Calculations on Sr$_{3}$Ir$_{2}$O$_{8}$ (P$\bar{6}$2c) (temperature: 300) with Boltzmann equation in PET-OMat, on a structure that the potential relaxed and DFT didn't yield a MLIP-BTE average phonon linewidth normalized by frequency at room temperature of 1.48 %, an off-diagonal share of the lattice thermal conductivity at room temperature in an MLIP-based BTE calculation of 13.03 %, a relative weight of the four-phonon channel in the scattering of phonons that carry heat, from MLIP-based Boltzmann transport at room temperature of 6.0 % and a phonon MFP at 50% of cumulative κ$_{L}$ at room temperature from the Boltzmann transport equation with an MLIP of 58.5 nm. Calculations on SiB$_{4}$O$_{8}$ (P4$_{3}$22) with r²SCAN yield a net magnetization of 0.0 μB/atom. Calculations on In2SnTa2O6 (C2/m) with r2SCAN+rVV10 yield a polarization-dependent reflectance difference (633 nm) of 66 points. With HSE06 with spin-orbit coupling where it matters, over all directions, we obtain for Cu$_{3}$PSe$_{2}$S$_{2}$ (Pmn2$_{1}$) an effective mass of electrons of 0.69 mₑ. With r²SCAN, we obtain for HfRhCu$_{2}$ (I4/mmm) a calculated density of 11.93 g/cc, an energy relative to competing phases of -5 meV per atom, an E$_{coh}$ per atom of 5.38 eV per atom and a Fermi-level density of states of 0.32 per eV per atom. With r2SCANh, we obtain for FeSe (I-4m2) (remark: the magnetic order is undecided) a largest atomic magnetic moment of 3.41 μB, a saturation magnetization of 0.00 T and a lowest energy among non-FM spin configurations, referenced to FM of -143 meV per magnetic atom. With r²SCAN, we obtain for Al$_{2}$GeTe (I$\bar{4}$2d) a bulk modulus B$_{0}$ of 56 GPa. With r²SCAN, we obtain for the (100) surface of SrLa3Mn4Sn4 (Pm) a surface formation energy of 1.0 J/m2. With LDA, we obtain for Y$_{6}$Bi$_{5}$Te$_{7}$ (C222) (compare: mixture) a volume V calculated within the local density approximation (LDA) of 27.90 A^3/atom and an energy of formation ΔE$_{f}$ (DFT-LDA) of -1.124 eV per atom. With HSE06+D3, we obtain for Ag2ZnGeTe4 (Pc) a net magnetization of 0.0 μB/atom. Calculations on zinc-blende beryllium monoxide with r²SCAN yield an electronic part of the relative permittivity at the r²SCAN level of 2.95. Measurements on BeO (P63mc) find an electronic permittivity of 2.95 (square of refractive index). Calculations on TlAuS$_{2}$ (I$\bar{4}$2d) with optB86b-vdW yield a formation energy per atom of 0.0 eV per atom. With r2SCAN+rVV10, we obtain for K$_{2}$AgAu (Pmma) a mean atomic volume of 33 A^3/atom. With r²SCAN, we obtain for YReCo (Imma) a net magnetization of 0.0 μB/atom. With r2SCAN, averaged at 300 K, over all directions, we obtain for Li2GeS3 (P61) an average hole effective mass of 1.55 mₑ. Calculations on Tl$_{2}$Mg$_{3}$Te$_{4}$ (Pnma) (temperature: 300) with Boltzmann equation in PET-MAD, on a structure that the potential relaxed and DFT didn't yield a MLIP-BTE average phonon linewidth normalized by frequency at room temperature of 22.04 %. With r²SCAN, we obtain for rhombohedral perovskite lanthanum aluminium oxide (temperature: 300) a lattice thermal conductivity along the most conductive direction at room temperature (BTE, r2SCAN) of 11.27 W m-1 K-1, an isotope-pure κ$_{ph}$ at room temperature, averaged over directions (BTE, r2SCAN) of 10.01 W m-1 K-1, a four-phonon (4ph) share of scattering among the phonons responsible for heat transport at room temperature from the Peierls–Boltzmann equation in r2SCAN of 10.0 %, a Λ$_{50}$ at room temperature (phonon BTE, r2SCAN) of 4.2 nm, a r2SCAN-BTE κ$_{l}$ ∥ a at room temperature of 9.37 W m-1 K-1 and a lattice thermal conductivity along the b axis at room temperature (BTE, r2SCAN) of 9.37 W m-1 K-1. Experiment gives it a thermal conductivity of 9 W/(m K) (295 K). Calculations on the (10$\bar{1}$1) surface plane of Ti$_{4}$AlC$_{3}$ (P6$_{3}$/mmc) with r²SCAN yield a surface formation energy of 2.3 J/m2. With r²SCAN, we obtain for CaBiF$_{6}$ (R$\bar{3}$) (remark: the magnetic order is undecided) a largest atomic magnetic moment of 0.15 μB and a saturation magnetization of 0.08 T. Calculations on the (110) surface plane of AgZn$_{2}$AlTe$_{4}$ (I$\bar{4}$2m) with r2SCAN+rVV10 yield a surface formation energy of 0.4 J/m2. With r²SCAN, we obtain for Ti$_{3}$ON (R$\bar{3}$) a shear modulus of elasticity of 125 GPa and a Young's modulus of 316 GPa. Calculations on Cs$_{2}$Pb$_{2}$O$_{3}$ (I2$_{1}$3) with HSE06 yield a net magnetization of 0.0 μB/atom. Calculations on Co2Si (Pnma) with r²SCAN yield a saturation magnetization of 0.57 T, an unsigned degree of spin polarisation at E$_{F}$ of 29 % and a lowest energy among non-FM spin configurations, referenced to FM of 16 meV per magnetic atom. With r²SCAN, we obtain for Cu$_{24}$MgAl$_{7}$S$_{32}$ (Cmm2) a net magnetization of 0.0 μB/atom.